Within r2SCAN+rVV10, monoclinic Ta3MoS8 [No. 8] is found to have an average atomic basin volume of tantalum from Bader analysis of 12.4 Å3, an average atomic basin volume of molybdenum from Bader analysis of 13.1 Å3 and an average atomic basin volume of sulfur from Bader analysis of 22.5 Å3.
rhombohedral La6CoRh2Pd [No. 146] was studied in r²SCAN, where its elastic stiffness constant C11 equals 58.1 GPa, its elastic stiffness constant C12 equals 34.5 GPa, its elastic stiffness constant C13 equals 31.2 GPa, its elastic stiffness constant C33 equals 67.4 GPa, its elastic stiffness constant C44 equals 13.8 GPa and its elastic stiffness constant C14 equals -0.1 GPa.
Within r2SCAN+rVV10 shifted to the HSE06 gap, monoclinic C13H9N3O5 [No. 4] is found to have a refractive index at 589 nm for light polarized at 15° to a of 1.71, a refractive index nb at 589 nm of 2.13 and a n (λ = 589 nm, E at 15° to c) of 2.17.
Within r²SCAN, tetragonal RuIr3Ga4 [No. 139] is found to have a worst-axis ρ0λ of 16.7 ×10⁻¹⁶ Ω m².
Within r2SCAN+rVV10, tetragonal Cs2SeBr2F4 [No. 139] is found to have an average atomic basin volume of cesium from Bader analysis of 35.8 Å3, an average atomic basin volume of selenium from Bader analysis of 11.4 Å3, an average atomic basin volume of bromine from Bader analysis of 34.2 Å3 and an average atomic basin volume of fluorine from Bader analysis of 16.2 Å3.
tetragonal V2Ru3In [No. 123] was studied in r²SCAN, where its V 3d electron count per atom (filled states) equals 3.7, its EF-referenced center of mass of the occupied V 3d partial DOS equals -3.02 eV, its Ru 4d electron count per atom (filled states) equals 7.4, its EF-referenced center of mass of the occupied Ru 4d partial DOS equals -3.26 eV, its In 5s electron count per atom (filled states) equals 1.0 and its EF-referenced center of mass of the occupied In 5s partial DOS equals -7.11 eV.
Within r2SCAN+rVV10, orthorhombic ordered CsLi2Sb0.5As0.5 [No. 25] is found to have a calculated minimum direct band gap of 1.06 eV and a calculated band gap with SOC of 1.03 eV.
tetragonal Sr2IrZn3Ga4 [No. 115] was studied in r²SCAN, where its total DOS at the Fermi energy calculated with SOC equals 0.40 per eV per atom.
Mn3Au5 [C2/m] was studied in r²SCAN, where its plasma frequency equals 4.29 eV, its √⟨v_F²⟩ equals 5.98 ×10⁵ m/s, its product of electrical resistivity ρ and carrier mean free path λ equals 16.8 ×10⁻¹⁶ Ω m², its minimum plasma frequency equals 3.90 eV, its ωp,max equals 4.52 eV and its resistivity–mean free path product along the best axis equals 14.9 ×10⁻¹⁶ Ω m².
Within r²SCAN, monoclinic Tl2Cr2AsS6 [No. 12] is found to have an average atomic basin volume of thallium from Bader analysis of 29.6 Å3, an average atomic basin volume of chromium from Bader analysis of 9.7 Å3, an average atomic basin volume of arsenic from Bader analysis of 13.7 Å3 and an average atomic basin volume of sulfur from Bader analysis of 24.7 Å3.
tetragonal Li2TlAlTe4 [No. 82] was studied in r2SCAN+rVV10 shifted to the HSE06 gap, where its calculated excess of the optical onset over the energy gap equals 0.32 eV, its direct absorption onset at α = 10 μm⁻¹ equals 2.19 eV, its optical absorption coefficient for vertical transitions at a wavelength of 589 nm equals 4.7 per μm and its limiting efficiency of a 0.5-micrometre-thick solar cell based on the direct absorption spectrum equals 18.5 %.
monoclinic LiVO2 [No. 12] was studied in r2SCAN+U, where its elastic stiffness constant C46 equals -13.5 GPa.
Within r²SCAN, orthorhombic La2TaO4Cl3 [No. 59] is found to have an atomisation energy per atom including spin-orbit effects of 6.27 eV atom⁻¹.
Within r²SCAN, monoclinic CeAu2Ge2 [No. 12] is found to have a magnetization M of 0.00 μB/atom. Experiment gives CeAu2Ge2 (ThCr2Si2-type tetragonal, I4/mmm) a saturation moment per atom of 0.372 μB (single crystal, in a saturating field, 2 K, magnetisation isotherm).
Ca3Si4 [P63/m] was studied in r2SCAN shifted to the HSE06 gap, where its calculated excess of the optical onset over the energy gap equals 0.13 eV, its direct absorption onset at α = 10 μm⁻¹ equals 1.17 eV, its optical absorption coefficient for vertical transitions at a wavelength of 589 nm equals 51 per μm and its limiting efficiency of a 0.5-micrometre-thick solar cell based on the direct absorption spectrum equals 21.3 %.
Within r²SCAN, orthorhombic AmTaN3 [No. 62] is found to have an electronic DOS at the Fermi energy of 0.47 per eV per atom.
PdPtIn2 [P4/mmm] was studied in r²SCAN, where its plasma frequency equals 7.54 eV, its √⟨v_F²⟩ equals 11.1 ×10⁵ m/s, its product of electrical resistivity ρ and carrier mean free path λ equals 9.79 ×10⁻¹⁶ Ω m², its minimum plasma frequency equals 7.35 eV, its ωp,max equals 7.63 eV and its resistivity–mean free path product along the best axis equals 9.38 ×10⁻¹⁶ Ω m².
Ce2Ni2Sn [Immm] was studied in r²SCAN, where its normalized volume derivative of the magnetic moment, (V/M)(dM/dV) equals 1.39 and its bulk modulus of elasticity equals 72.6 GPa.
Within r²SCAN, monoclinic Cs2Ca3F8 [No. 12] is found to have an electron effective mass along the b axis of 0.57 m₀, an electron effective mass in a direction tilted 10 degrees from the c axis of 0.59 m₀ and a me* (10° from a*) of 0.67 m₀.
Within r²SCAN, monoclinic In5Ga2Sn5 [No. 12] is found to have a spectral extent of optical hyperbolicity of 0.00 eV and a mean imaginary part of the interband dielectric function from 800 to 2500 nm of 89.
Within r²SCAN, tetragonal SrAgCu2F8 [No. 82] is found to have a normalized volume derivative of the magnetic moment, (V/M)(dM/dV) of 1.16 and a bulk modulus of elasticity of 45.0 GPa.
Within r2SCAN+rVV10, tetragonal RbIn4Br5 [No. 87] is found to have a distance between the nearest indium and bromine atoms of 3.24 Å and a distance between the nearest rubidium and bromine atoms of 3.30 Å.
monoclinic NaCa2PuO6 [No. 14] was studied in r²SCAN, where its Pu local moment equals 1.15 μ_B.
Within r²SCAN, orthorhombic Y11Ni4Zn9 [No. 65] is found to have a PDOS(EF) of yttrium 4d orbitals per eV per atom of Y of 0.92, a PDOS(EF) of nickel 3d orbitals per eV per atom of Ni of 0.28 and a PDOS(EF) of zinc 3d orbitals per eV per atom of Zn of 0.010.